At the GFN1-xTB (tight binding) level, PbSi4Ge5 (space group I-4m2) shows a calculated VBM–CBM gap of 0.2 eV. At the DFT-PBEsol level, SnFe4Ge7 (space group Amm2, #38) (-2% biaxial strain in the (100) plane) shows a maximum first-shell Sn–neighbour separation r_max of 3.094 Å and a relative change in the (100) interplanar spacing of 1.277 %. According to DFT (r2SCAN), hexagonal iron germanide (space group P6/mmm, #191) has a net magnetization of 1.1 μB/atom. In experiments on FeGe (cubic B20, P213), the saturation moment per atom is 0.5 μB. At the MACE-MPA-0 (machine-learned potential) level, CrNbN2 (space group P4/mmm) shows a ΔEf of -0.6 eV/atom.